First-principles data

Gd4PdAs4 (#160) by DFT (r2SCAN) → crystal density 7.80 g cm⁻³, energy above the lowest-energy combination of other phases 64 meV per atom, atomisation energy per atom 5.04 eV per atom, total density of states (TDOS) at EF 0.16 per eV per atom
Cd2CoO4 (#227) by r²SCAN+U → largest site-resolved magnetic moment 3.00 Bohr magnetons, μ_0M_s 0.00 T, ferromagnetic stabilization energy relative to the lowest competing magnetic order -88 meV per magnetic atom
HfRuOsSi (#216) by hybrid DFT (HSE06) → calculated energy gap 1.26 eV
CaFe2O4 (P2/m) by DFT (r2SCAN) → calculated minimum direct energy gap 1.19 eV [experiment: CaFe2O4 (orthorhombic, Pnma): band gap = 1.9 eV]
Tc2FeBe3 (#194) by DFT (r2SCAN) → calculated energy gap 0.00 eV
CaCu2S2 (#58) by hybrid DFT (HSE06) → calculated minimum direct energy gap 2.17 eV
ThNbN2 (#62) by DFT (r2SCAN) → volume per atom 13.9 Å³/atom
Na2MnF4 (#91) by DFT (r2SCAN) → formation energy from the elements -2.92 eV per atom
tetragonal LaVO4 by r²SCAN+D3 → volume per atom 15.1 Å³/atom [experiment: LaVO4 (P21/c): volume = 13.91 Å³/atom (diffraction)]
SbSeI (Pnma) by r²SCAN+D4 → crystal density 5.25 g cm⁻³ [experiment: density = 5.8 g/cm³ (single crystal)]
ordered Ta1.5Nb0.5Ni (#22) by DFT (r2SCAN) → crystal density 13.46 g cm⁻³, energy above the lowest-energy combination of other phases 21 meV per atom, atomisation energy per atom 6.81 eV per atom, total density of states (TDOS) at EF 1.14 per eV per atom
SrMnO3 (#20) by DFT (r2SCAN) → largest site-resolved magnetic moment 2.38 Bohr magnetons, μ_0M_s 0.00 T, ferromagnetic stabilization energy relative to the lowest competing magnetic order -94 meV per magnetic atom [experiment: ordered moment = 2.27 μB (4-layer polytype, for Mn, neutron powder diffraction)]
Cs3Ca2Br4Cl3 (#139) by DFT (r2SCAN) → crystal density 3.31 g cm⁻³, energy above the lowest-energy combination of other phases 34 meV per atom, atomisation energy per atom 3.63 eV per atom
LiScTe2 (#164), element: Sc by r²SCAN+U+V (U and V by linear response) → r2SCAN+U+V band gap 1.76 eV
LuAcS3 (#62) by r²SCAN+rVV10 (remark: the crystal is unstable) → ΔE for S(s) release 3.50 eV per atom
NbCo2Be (#225) by DFT (r2SCAN) → volume per atom 11.9 Å³/atom
ordered BaAs0.5P2.5 (#1) by r²SCAN+rVV10 → crystal density 4.17 g cm⁻³, energy above the lowest-energy combination of other phases 9 meV per atom, atomisation energy per atom 3.99 eV per atom
NaSbS2 (#166) by DFT (r2SCAN) → crystal density 3.79 g cm⁻³, energy above the lowest-energy combination of other phases 63 meV per atom [experiment: NaSbS2 (β, NaCl type, high-temperature modification, Fm-3m): density = 3.6 g/cm³ (X-ray density)]
CaWMoO7 (#1) by DFT (r2SCAN) → formation energy from the elements -2.54 eV per atom
Li2CoBr2Cl2 (Cmmm), bands: pbesol by DFT (PBEsol) → frontier d-band width W 1.59 eV, maximum hopping amplitude t_max of the frontier d bands 0.172 eV, on-site energy spread within the frontier d manifold 0.87 eV
LiMgCuGe (#216) by DFT (PBE) → magnetic moment 0.00 μB/atom
Ni5Be4B (#123) by DFT (r2SCAN) → calculated energy gap 0.00 eV
Na7LiCaAs (P4/nmm), no spin by DFT (PBE) → crystal density 1.46 g cm⁻³, atomisation energy per atom 1.69 eV per atom, total density of states (TDOS) at EF 0.37 per eV per atom
CeCr2Si2N (P4/mmm) by DFT (PBE) → bulk modulus B 162 GPa
ScRh3B (#194), spin-restricted by DFT (r2SCAN) → crystal density 8.57 g cm⁻³, atomisation energy per atom 5.95 eV per atom, total density of states (TDOS) at EF 0.505 per eV per atom
ordered Ba0.5Sr0.5CeO3 (#146) by DFT (r2SCAN) → magnetic moment 0.00 μB/atom
FePO4 (#9) by r²SCAN+U → crystal density 2.48 g cm⁻³, energy above the lowest-energy combination of other phases 30 meV per atom [experiment: FePO4 (phase not stated): density = 3.04 g/cm³]
perovskite SrHfS3 by r²SCAN+D3 → magnetic moment 0.00 μB/atom
Cs2SnSe3 (C2/m) by DFT (r2SCAN) → formation energy from the elements -1.11 eV per atom
PdI2Br2 (#13) by mBJ → calculated Eg (mBJ) 0.00 eV
MnCl2 (#136) by r²SCAN+U+rVV10 → formation energy from the elements -1.62 eV per atom [experiment: MnCl2 (scacchite, R-3m): formation enthalpy = -481.3 kJ/mol (298.15 K)]
BaB2O3F2 (#30) by DFT (PBE) → crystal density 4.56 g cm⁻³, energy above the lowest-energy combination of other phases 48 meV per atom, atomisation energy per atom 6.16 eV per atom